compound & symmetry & experiment & method & remark & highest Γ-point phonon frequency [cm⁻¹] \\
\hline
Na$_2$In$_2$GeSe$_6$ & Cc, no. 9 & - & r²SCAN+rVV10 & without LO-TO splitting & 301 \\
Mg2MnNb2O8 & C2/c & - & r²SCAN+U & without LO-TO splitting & 847 \\
anatase TiO$_2$ & - & highest zone-centre phonon 639 cm⁻¹ (anatase, powder, Raman) & r2SCAN & without LO-TO splitting & 631 \\
K$_2$V$_3$O$_8$ fresnoite & - & highest zone-centre phonon 972 cm⁻¹ (fresnoite, single crystal, polarised Raman scattering) & r2SCAN & without LO-TO splitting & 1011 \\
chalcopyrite LiAlTe$_2$ & - & - & r²SCAN+rVV10 & without LO-TO splitting & 343 \\
zircon LuVO$_4$ & - & highest zone-centre phonon 900 cm⁻¹ (single crystal, polarized micro-Raman spectroscopy) & r²SCANh & without LO-TO splitting & 942 \\
NaSmS$_2$ & R$\bar{3}$m, no. 166 & - & HSEsol & without LO-TO splitting & 272 \\
epsilon-VO(PO4) & Cc & - & r2SCAN & without LO-TO splitting & 1160 \\
tetragonal Gd$_2$Mo$_3$O$_{12}$ & - & - & r2SCAN & without LO-TO splitting & 991 \\
As2Te2Se & R-3m & - & r²SCAN+D4 & without LO-TO splitting & 224 \\
LiAlMo$_2$O$_8$ & P$\bar{1}$, no. 2 & - & HSE06 & without LO-TO splitting & 1041 \\
Sr4CaO5 & I4/m & - & r²SCAN0 & without LO-TO splitting & 389 \\
AgAl3As2Te2 & Cm & - & r2SCAN & without LO-TO splitting & 376 \\
Mg$_2$HgSe$_3$ & Cc, no. 9 & - & HSEsol & without LO-TO splitting & 301 \\
Ba2Sn3O8 & C2/m & - & r²SCAN0 & without LO-TO splitting & 655 \\
Ba3Sc2WO9 & P-3m1 & - & r²SCANh & without LO-TO splitting & 832 \\